Simulation summary

We ran MACE-MPA-0 (machine-learned potential) on WCoSi₂ [P4/mmm] and found that its lowest zone-centre optic mode frequency (negative when imaginary) is 88.89 cm-1.
When zinc-blende GaSb [F-43m] is calculated with DFT-LDA, the volume is 27.6 Å³ per atom.
When NbSF₂ [P4/mmm] is calculated with DFT (PBEsol), the elastic constant C13 is 22.98 GPa, the elastic constant C33 is 350.6 GPa, the elastic constant C44 is 27.37 GPa, the Poisson's ratio (Voigt–Reuss–Hill average) is 0.316, the longitudinal sound speed in the polycrystalline material is 6.971 km s⁻¹ and the vt (polycrystal) is 3.613 km s⁻¹.
We ran PBE0 on rhabdophane-type yttrium phosphate and found that its calculated electronic band gap is 8.07 eV. When YPO4 (I41/amd) is measured, the band gap is 8.1 eV.
We ran PBE+D3(BJ) on AlB5P6 [Amm2] and found that its volume is 16.3 Å³ per atom.
When RbPb₂I₅ [I4/mcm] (under biaxial strain of +2.25% in the (110) plane, other dimensions fixed) is calculated with DFT (PBEsol), the ⟨dNN⟩ is 3.245 Å, the shortest center-to-vertex distance in the Pb coordination polyhedron is 3.119 Å and the d_max from Pb to its first coordination shell is 3.541 Å.
When wurtzite zinc oxide is calculated with MS2, the volume is 11.9 Å³ per atom. As measured, it has a volume of 11.90 Å³/atom (298 K, diffraction).
We ran DFT (PBEsol) on CdZnSc4O8 [F-43m] (on the lattice of CdZnIn4O8) and found that its effective mass of electrons is 0.35 m0.
When Pt2S3Se [P3m1] is calculated with rVV10, the volume is 19.8 Å³ per atom.
When Re₃B [Cmcm] is calculated with DFT (PBE), the d_max from Re to its first coordination shell is 2.250 Å.
We ran DFT (PBE) on cristobalite-type AlPO4 [I-4] and found that its ΔHf is -2.67 eV atom⁻¹. When AlPO4 (phase not stated) is measured, the formation enthalpy is -1733.8 kJ/mol (single crystal, 298 K).
When HfZrCu2Si4 [P4mm] (+2% biaxial strain in the (001) plane, other dimensions held) is calculated with DFT (PBEsol), the density of states N(E) averaged over approximately EF ± 0.2 eV is 0.406 states/eV per atom.
We ran RPBE on α-silicon nitride (biaxially strained by +0.8% in the (101̄0) plane) and found that its harmonic average of the effective mass of holes over crystal directions is 1.473 m0.
When Ti₅CoSn₃ [P6₃/mcm] is calculated with DFT (PBE), the magnetic moment per atom is 0.00 μ_B/atom.
When CoFe [Pm-3m] (+2% uniaxial strain along [111]) is calculated with DFT (PBEsol), the cell length a is 2.808 Å, the ρ is 8.613 g/cm^3, the ⟨dNN⟩ is 2.418 Å, the shortest center-to-vertex distance in the Co coordination polyhedron is 2.418 Å, the d_max from Co to its first coordination shell is 2.471 Å and the average Poisson strain is -0.440 %. Measurements on unstrained CoFe (wairauite, Pm-3m) find a density of 8.23 g/cm³ (calculated from X-ray cell). Measurements on unstrained CoFe (B2, Pm-3m) find a = 2.85 Å (298 K).
When Sc₂InGaAl₂N₆ [C2] (ordered C2 structure with 43% unlike-atom pairs) is calculated with DFT (PBEsol), the ρ is 5.565 g/cm^3, the ⟨dNN⟩ is 2.085 Å, the cell length a is 10.17 Å, the b is 9.222 Å, the unit-cell parameter c is 5.326 Å and the ∠(a, c) of the conventional cell is 99.69 °.